With PBE+D3(BJ), we obtain for ordered Hf₀.₇₅Zr₀.₂₅STe (Cm, no. 8) a volume of 25.6 Å³ per atom. Calculations on MgSnO₃ (R32, no. 155) with PBEsol yield a volume of 11.3 Å³ per atom. Calculations on BiSbTe₃ (R3m, no. 160) with PBE+D3(BJ) yield a volume of 32.6 Å³ per atom. With PBEsol, we obtain for PdTeSe (P3m1, no. 156) a volume of 21.4 Å³ per atom. With PBEsol, we obtain for Pt₆Ag₅Au (I4/mmm, no. 139) a volume of 15.7 Å³ per atom. With PET-MAD-S 1.6 (machine-learned potential), we obtain for Ga₃Sb₂As (Cm, no. 8) a volume of 26.8 Å³ per atom. Calculations on GeSi₂ (P1̄, no. 2) with PBEsol yield a volume of 20.8 Å³ per atom. With PW91, we obtain for ferrite (Fe) a volume of 11.3 Å³ per atom. In the lab, it shows a volume of 11.64 Å³/atom (10 K, diffraction). With PBEsol, we obtain for ordered Ir₂NiPdGe₁.₅Si₂.₅ (Pm, no. 6) a volume of 14.1 Å³ per atom. With MACE-MPA-0 (machine-learned potential), we obtain for Cd₃Se₂S (Cmc2₁, no. 36) a volume of 28.9 Å³ per atom. Calculations on ordered CdTe₀.₇₅Se₀.₂₅ (P4̄3m, no. 215) with PBE+D3(BJ) yield a volume of 33.5 Å³ per atom. With PET-OMAD-S (machine-learned potential), we obtain for ordered PbSnSTe₀.₂₅Se₀.₇₅ (I4/mmm, no. 139) a volume of 26.7 Å³ per atom. Calculations on ordered In₀.₅Ga₀.₂₅Al₀.₂₅P₀.₇₅Sb₀.₂₅ (Pmm2, no. 25) with PET-OMat-S (machine-learned potential) yield a volume of 25.6 Å³ per atom. Calculations on SbVSe₄ (P2/m, no. 10) with PBE+D3(BJ) yield a volume of 22.5 Å³ per atom. With PET-OMat-S (machine-learned potential), we obtain for ordered Zr₀.₅Ti₀.₅N (Pmmn, no. 59) a volume of 10.9 Å³ per atom. With PBE+D3(BJ), we obtain for In₂Te₃ (R3̄m, no. 166) a volume of 29.7 Å³ per atom. Measurements on In2Te3 (F-43m) find a volume of 35.18 Å³/atom (diffraction). Calculations on ordered W₀.₅Mo₀.₅GeSi (Cmmm, no. 65) with PBE yield a volume of 14.5 Å³ per atom. Calculations on KNaTe (Pnma, no. 62) with PBEsol yield a volume of 33.0 Å³ per atom. Experiment gives KNaTe (Pnma) a volume of 33.78 Å³/atom (diffraction). Calculations on 2H-SnS₂ (P3̄m1, no. 164) with PBE+D3(BJ) yield a volume of 22.5 Å³ per atom. Calculations on Cd4Se3S (P-43m) with Stillinger-Weber (force field) yield a volume of 26.9 Å³ per atom. Calculations on ScVSi₂S₂ (P4mm, no. 99) with SevenNet-0 (machine-learned potential) (remark: doubtful: it relaxed to a cell whose proportions differ from the given one's by over 8%) yield a volume of 16.4 Å³ per atom. With PBE, we obtain for LiCuO₂ (C2/m, no. 12) a volume of 9.8 Å³ per atom. With GFN1-xTB (tight binding), we obtain for luzonite-type Al₀.₂₅Ga₀.₇₅As a volume of 23.4 Å³ per atom. With PBE, we obtain for Ir₃TeSe₅ (Cm, no. 8) a volume of 20.9 Å³ per atom. Calculations on CrCo₂ (I4/mmm, no. 139) with PET-OMat-S (machine-learned potential) yield a volume of 10.7 Å³ per atom. With rigid-ion Morse (force field), we obtain for MgGeO₃ (C2/m, no. 12) a volume of 11.1 Å³ per atom. Experiment gives MgGeO3 (C2/c) a volume of 10.88 Å³/atom (293 K, diffraction). Calculations on ThTe2I2 (C2/m) with r²SCAN+D3(BJ) yield a volume of 40.4 Å³ per atom. Experiment gives it a volume of 39.44 Å³/atom (diffraction). Calculations on AlGaO₃ (R3c, no. 161) with PBEsol yield a volume of 9.1 Å³ per atom. Calculations on delafossite PdCoO₂ with PBE yield a volume of 10.5 Å³ per atom. With r2SCAN, we obtain for ordered Na₀.₅Li₀.₅CuO (Immm, no. 71) a volume of 13.3 Å³ per atom. With WC, we obtain for hcp La (P6₃/mmc, no. 194) a volume of 34.7 Å³ per atom. Experimentally, La (Fm-3m) has a volume of 37.03 Å³/atom (diffraction). With rigid-ion Morse (force field), we obtain for TiO₂(B) (remark: doubtful: it relaxed to a cell whose proportions differ from the given one's by over 8%) a volume of 12.3 Å³ per atom. In experiments on TiO2 (P42/mnm), the volume is 10.39 Å³/atom (diffraction).